[r²SCAN+U] ilmenite-type MnCoO3: net magnetization = 0.00 μ_B/atom; vs experiment: saturation moment per atom = 0.144 μB (ilmenite, extrapolated to 0 K and infinite field)
[r²SCAN+U] MgV4O8 (P-1) (remark: the magnetic order is undecided): maximum local magnetic moment = 1.41 μB, volume magnetization μ0M = 0.00 T, ferromagnetic stabilization energy relative to the lowest competing magnetic order = 0.0 meV per magnetic atom
[r²SCAN+rVV10] C14 Laves phase Zn2Mg (10-10) surface: WF = 4.05 eV
[DFT-r2SCAN] Ni5O6 (10-1) surface (C2/m): hydrogen adsorption energy calculated with the r²SCAN functional = -0.91 eV, sulfur adsorption energy calculated with the r²SCAN functional = 0.91 eV, r2SCAN adsorption energy of H relative to that of S = -1.82 eV
[DD-r²SCANH with spin-orbit coupling] IrY3O6 (R-3): theoretical energy gap = 4.54 eV
[DFT-r2SCAN] PdOsSb6 (C2/m): E_f = -0.21 eV per atom
[DFT-r2SCAN] Bi2PdCa3 (Pnma): net magnetization = 0.00 μ_B/atom
[r²SCANh] GaNb3N (Cmcm): volume = 14.4 Å³/atom
[DFT-r2SCAN] Cd4HgTe5 (R3m): high-frequency dielectric constant = 8.69
[DFT-r2SCAN] Y3Te2 (Pnma): γ (most stable face and termination) = 0.54 J m⁻², work function of the most stable termination of the lowest-energy surface = 4.01 eV
[DFT-r2SCAN] W7Ti (P4/mmm): elastic shear modulus = 134 GPa, Young's modulus = 348 GPa
[r²SCAN+rVV10] Au5MnY3 (R-3): volume = 20.8 Å³/atom; vs experiment: volume = 20.97 Å³/atom (293 K, diffraction)
[DFT-r2SCAN] Pd5ScSe (P4/mmm): incompressibility = 142 GPa
[r²SCAN+rVV10] AlNdSrO4 (I4mm): E_f = -3.50 eV per atom
[r²SCAN+rVV10] TlCuAs (001) surface (P4/nmm): surface formation energy = 0.28 J m⁻²
[the study of a defect (r²SCAN, against HSE06's band edges)] InZn3AgS5 (P1), point defect Mg_i: E_form (mid-gap Fermi level, growth conditions favoring the defect) = 2.20 eV, interstitial E_f at EF = Eg/2 (elemental chemical potential) = -0.51 eV
[DD-RSH-CAM] ThSiO4 (P21/c): theoretical DD-RSH-CAM band gap = 8.71 eV
[DFT (LDA)] diamond-cubic germanium (Fd-3m): volume = 22.2 Å³/atom; vs experiment: volume = 22.64 Å³/atom (298 K, diffraction)
[DFT-r2SCAN] koutekite (Cu5As2): volume = 13.4 Å³/atom; vs experiment: volume = 13.57 Å³/atom (diffraction)
[RPBE] Ga3Au5Ba (Cmcm): RPBE ΔE_ads(*H) = 0.012 eV, CO adsorption energy (RPBE) = -0.19 eV, RPBE adsorption energy difference ΔE_H − ΔE_CO = 0.20 eV
[DFT-r2SCAN] monoclinic silver orthovanadate: minimum swap energy ΔE_swap over pairs of unlike atoms = 3.08 eV
[DFT-r2SCAN] NbW8 (I4/mmm) (remark: −2.16 eV on another face): chlorine adsorption energy calculated with the r²SCAN functional = -2.40 eV
[DFT-r2SCAN] Rh3Mg2Y (P-3m1): elastic shear modulus = 54 GPa, Young's modulus = 141 GPa
[DFT-r2SCAN] IrMo24Si7 (Im-3): elastic shear modulus = 138 GPa, Young's modulus = 354 GPa